Simulation summary

Q: What does HSE06 give for the AlAs (110) surface (thickness t = 12.2 Å)?
A: The electron affinity (EA) is 4.1 eV.
When AlAs (F-43m) is measured, the electron affinity is 3.5 eV (approximate value).

Q: What does LDA give for a sheet of Se3TeW2 (No. 26) (1-layer) (remark: doubtful)?
A: The electron affinity (EA) is 4.0 eV.

Task: estimate the HSE06@PBE result for the O2Si (010) surface (No. 9) (thickness t = 4.4 Å).
Answer: electron affinity (EA) 2.4 eV
Measurements on O2Si (phase not stated) find an electron affinity of 0.9 eV.

Task: estimate the LDA result for the AgGaTe2 (110) surface (No. 122) (thickness t = 11.1 Å).
Answer: electron affinity (EA) 4.2 eV

Q: What does revPBE give for the antifluorite Mg2Sn (111) surface (No. 225) (thickness t = 15.7 Å)?
A: The electron affinity (EA) is 3.2 eV.

Q: What does PBEsol give for the (100) surface of HfSiO4 (P-421m) (4.5 Å film)?
A: The electron affinity (EA) is 3.3 eV.

Task: estimate the WC result for the CHf (0001) surface (No. 194) (thickness t = 4.6 Å).
Answer: electron affinity (EA) 3.0 eV

Q: What does HSE06@PBE give for a sheet of BiSSbTe2 (No. 160) (1-layer) (remark: doubtful)?
A: The electron affinity (EA) is 4.1 eV.

Task: estimate the LDA result for the C2SiZr (11-20) surface (No. 160) (thickness t = 8.2 Å).
Answer: electron affinity (EA) 3.3 eV

Task: estimate the rVV10 result for a sheet of BiSbSe2Te (No. 160) (2 ML).
Answer: electron affinity (EA) 5.1 eV

Q: What does PBEsol give for the zinc-blende BiGa (110) surface (thickness t = 4.5 Å)?
A: The electron affinity (EA) is 3.8 eV.

Q: What does PBEsol give for Se-site S (S_Se) (6-fold site) in a sheet of LiSbSe2 (1 in every 16 substituted)?
A: The electron affinity (EA) is 4.4 eV.

Q: What does LDA give for a sheet of InSb3Te6 (No. 8) (2 ML) (remark: doubtful)?
A: The electron affinity (EA) is 4.7 eV.

Q: What does PBEsol give for the (001) surface of Hg2As3I (C2/c) (4.2 Å film)?
A: The electron affinity (EA) is 3.9 eV.

Task: estimate the TPSS result for the SSeZn2 (11-20) surface (No. 160) (thickness t = 5.8 Å).
Answer: electron affinity (EA) 3.6 eV

Q: What does PBEsol give for the (10-10) surface of wurtzite MgO (P63mc) (14.3 Å film)?
A: The electron affinity (EA) is 2.6 eV.
Experiment gives MgO (rocksalt, Fm-3m) an electron affinity of 0.85 eV (300 K).

Task: estimate the AM05 result for a (10-10) film of TeZn (thickness ~7 Å, Se replacing the outermost Te atoms).
Answer: electron affinity (EA) 3.8 eV

Task: estimate the PBEsol result for the BiKS2 (11-20) surface (No. 166) (thickness t = 12.3 Å).
Answer: electron affinity (EA) 2.7 eV

Task: estimate the PBEsol+D3(BJ) result for the (11-20) surface of RbLaF4 (R-3m) (4.2 Å film).
Answer: electron affinity (EA) 0.6 eV

Task: estimate the LDA result for a sheet of S8Sn2TiZr (No. 3) (1-layer).
Answer: electron affinity (EA) 5.9 eV

Task: estimate the BLYP result for a sheet of AlCl3.
Answer: electron affinity (EA) 2.5 eV

Q: What does r²SCAN give for the (11-20) surface of CuInO2 (P3m1) (5.2 Å film)?
A: The electron affinity (EA) is 4.7 eV.

Q: What does HSE06 give for the Hg5Se4Te (100) surface (No. 119) (thickness t = 6.6 Å)?
A: The electron affinity (EA) is 4.3 eV.

Q: What does PBE give for the GaN (10-10) surface (thickness t = 5.5 Å)?
A: The electron affinity (EA) is 3.7 eV.
In the lab, it shows an electron affinity of 4.06 eV ((10-10) face, scanning tunnelling spectroscopy in vacuum).